DFT results

We ran r2SCAN meta-GGA on CsNaHgSe2 (I-4m2) and found that its E_f is -0.99 eV atom⁻¹.
We ran SCAN on SnHfSSe3 (#156) (remark: doubtful: it includes the strain energy of another functional's geometry) and found that its E_f is -0.93 eV atom⁻¹.
We ran DFT-LDA on Li2ScO2F (#164) and found that its E_f is -3.23 eV atom⁻¹.
When AuAlS2 (I-42d) is calculated with r2SCAN meta-GGA, the E_f is -0.73 eV atom⁻¹.
When Ta2VMo3 (P4/mmm) is calculated with r²SCAN-L, the E_f is -0.14 eV atom⁻¹.
We ran SCAN on AgHg2AlS4 (#121) (remark: doubtful: it includes the strain energy of another functional's geometry) and found that its E_f is -0.54 eV atom⁻¹.
As measured, RbICl2 (Pnma) has a formation enthalpy of -491.3 kJ/mol (powder, reaction calorimetry with aqueous silver nitrate). We ran PET-OMAD-S+D3(BJ) (machine-learned potential) on rubidium dichloroiodide (#194) and found that its E_f is -1.28 eV atom⁻¹.
When YRhNi (#74) is calculated with DFT (PBEsol), the E_f is -0.61 eV atom⁻¹.